ZrTiN₂ in P4/mmm, -2.4% (001) biaxial strain, out-of-plane dimension fixed by PBE -> DOS near EF (about ±0.2 eV) 0.402 states/eV per atom, average Fermi velocity 7.460 10⁵ m/s, E(ε) − E(0) 28.64 meV atom⁻¹, average in-plane stress (σxx + σyy)/2 (tensile > 0) -18.51 GPa
zinc-blende ZnS in F-43m, +2% biaxial strain in the (111) plane by PBE (remark: without LO-TO splitting) -> maximum zone-center phonon frequency (no LO-TO splitting) 254 cm⁻¹ [measured: unstrained ZnS (F-43m): highest zone-centre phonon 277 cm⁻¹ (Raman scattering at room temperature)]
Cs2PbCdBr6 in Pmm2 by PET-OMAD-S (machine-learned potential) -> average volume per atom 36.8 Å³/atom
InAlO₃ in Cm, -2.25% strain along [001], no Poisson relaxation by PBE -> average nearest-neighbor distance ⟨dNN⟩ 1.905 Å, minimum first-shell distance around Al 1.810 Å, distance from aluminum to the furthest atom in its first coordination sphere 2.034 Å
Ti₃Co₃Ge₂Si in P-6, under biaxial strain of -1% in the (0001) plane by SevenNet-0 (machine-learned potential) -> average volume per atom 13.4 Å³/atom
fluorite-type CoSi2 in Fm-3m, -1.5% biaxial strain in the (111) plane by LDA (remark: without LO-TO splitting) -> maximum zone-center phonon frequency (no LO-TO splitting) 366 cm⁻¹
W₂MoN₃ in P-6m2, under biaxial strain of +2% in the (0001) plane by PBEsol -> DOS near EF (about ±0.2 eV) 0.545 states/eV per atom, E(ε) − E(0) 16.59 meV atom⁻¹, average in-plane stress (σxx + σyy)/2 (tensile > 0) 12.87 GPa
Al4SbAs3 in Pmm2 by PBE+D3(BJ) (remark: doubtful) -> directional harmonic mean hole mass ⟨1/mh*⟩⁻¹ 0.359 m0
TiAlSc₂O₆ in R32 by MACE-MPA-0 (machine-learned potential) -> E_form -3.16 eV/atom
zinc-blende CdSe in F-43m by PBEsol -> K0 52 GPa [measured: CdSe (P63mc): bulk modulus 53 GPa]
RuCoB₂ in P2₁/m by PBEsol -> average volume per atom 8.6 Å³/atom
NbWSe₄, sheet by PBE -> E_vac − EF 5.33 eV
Li₂GaAlO₄ in C2/m, under biaxial strain of +1.5% in the (010) plane by PET-OMAD-S+D3(BJ) (machine-learned potential) -> average volume per atom 8.4 Å³/atom
GaBNP in P-6m2 by LDA (remark: without LO-TO splitting) -> maximum zone-center phonon frequency (no LO-TO splitting) 987 cm⁻¹
LiAgCo₂O₄ in C2/m by PBEsol -> E_form -1.06 eV/atom
NiFe₂ in Fm-3m by LDA -> average volume per atom 12.5 Å³/atom
Mo2SSe3, sheet by HSE06@PBE (remark: doubtful) -> E_vac − E_CBM 3.28 eV
HfNbGe₂ in R-3m by PET-OMat-S (machine-learned potential) -> K0 132 GPa
C40 VSi2 in P6422 by r²SCAN -> DOS near EF (about ±0.2 eV) 0.542 states/eV per atom
pyrite-type nickel disulfide in Pa-3, under biaxial strain of +1% in the (001) plane by PBEsol -> ρ_calc 4.800 g/cc, average nearest-neighbor distance ⟨dNN⟩ 2.156 Å, minimum first-shell distance around Ni 2.300 Å, distance from nickel to the furthest atom in its first coordination sphere 2.345 Å, εzz (z normal to the (001) plane) -0.967 % [measured: unstrained NiS2 (Pa-3): density 4.39 g/cm³]
CdMn₂Te₃ in P3m1, uniaxially strained by -2% along [0001] by HSE06 -> maximum local spin moment 4.424 μ_B
ZrWN in Cm by PET-MAD-S 1.6 (machine-learned potential) -> G_VRH 108.2 GPa, Hill Young's modulus EH 282.5 GPa, Hill-averaged Poisson ratio 0.305, longitudinal sound velocity vl (polycrystalline) 5.756 km/s, polycrystalline transverse sound velocity 3.047 km/s, Debye temperature from elastic wave velocities 423.5 K
zincblende cadmium sulfide by GW (G0W0 from PBE) -> calculated energy band gap 1.93 eV [measured: band gap 2.42 eV (sphalerite, 298 K)]
Co5Ni in P2/m, -0.75% biaxial strain in the (001) plane by PBEsol -> magnetization M 1.45 μ_B/atom
B1 gallium arsenide by MACE-MPA-0 (machine-learned potential) -> K0 74 GPa [measured: GaAs (zincblende, F-43m): bulk modulus 75.4 GPa]
copper(II) bromide in P4/mmm by PBE+D3(BJ) -> average volume per atom 29.6 Å³/atom [measured: CuBr2 (C2/m): volume 25.58 Å³/atom (293 K, diffraction)]
O3-lithium nickel oxide, under biaxial strain of -1.5% in the (0001) plane by PBEsol -> magnetization M 0.25 μ_B/atom
ScSnSbTe₄, sheet by WC -> calculated minimum direct energy gap 0.559 eV
Zn₆STe₅ in Cm, under biaxial strain of +2% in the (010) plane by HSE06@PBE -> calculated minimum direct energy gap 1.364 eV
zirconium titanate in I-4m2, under biaxial strain of -3% in the (001) plane by rigid-ion Morse (force field) -> E(ε) − E(0) 30.71 meV atom⁻¹, average in-plane stress (σxx + σyy)/2 (tensile > 0) -12.80 GPa
Al₂PSb in R3m, -2.4% (11-20) biaxial strain, out-of-plane dimension fixed by PET-OMAD-S (machine-learned potential) -> E(ε) − E(0) 13.82 meV atom⁻¹, average in-plane stress (σxx + σyy)/2 (tensile > 0) -3.958 GPa
BaAlSiH in P3m1 by PET-OMat-S (machine-learned potential) -> average volume per atom 21.3 Å³/atom